Computed values

trigonal CoCu (P-3m1)
functional: MACE-MPA-0 (machine-learned potential)
bulk modulus B: 152 GPa

trigonal Ba3Zn3As2TeO14 (P321)
functional: MACE-MPA-0 (machine-learned potential)
bulk modulus B: 73 GPa

ScInGa2O6 (R3)
functional: r2SCAN
bulk modulus B: 190 GPa

monoclinic Mg2SnSiN4 (Pc)
functional: PET-OMAD-S (machine-learned potential)
bulk modulus B: 145 GPa

monoclinic AlGa2BNP3 (Pm)
functional: MACE-MPA-0 (machine-learned potential)
bulk modulus B: 75 GPa

HfZrCrN3 (I4mm)
functional: PET-OMat-S (machine-learned potential)
bulk modulus B: 232 GPa

B1 scandium mononitride
functional: PET-MAD-S 1.6 (machine-learned potential)
bulk modulus B: 202 GPa
observed: bulk modulus = 221 GPa (powder, synchrotron XRD in a diamond anvil cell to 53.9 GPa)

Ti3CN2 (Immm)
functional: PET-OMat-S (machine-learned potential)
bulk modulus B: 255 GPa

orthorhombic Ni2InBi (Pmn21)
functional: PET-OMat-S (machine-learned potential)
bulk modulus B: 94 GPa

tetragonal In4SbAsP2 (P-42m)
functional: PET-OMat-S (machine-learned potential)
bulk modulus B: 48 GPa

monoclinic Fe2Ni3 (C2/m)
functional: MACE-MPA-0 (machine-learned potential)
bulk modulus B: 183 GPa

orthorhombic Ti2CuAl (Cmmm)
functional: PBEsol
bulk modulus B: 130 GPa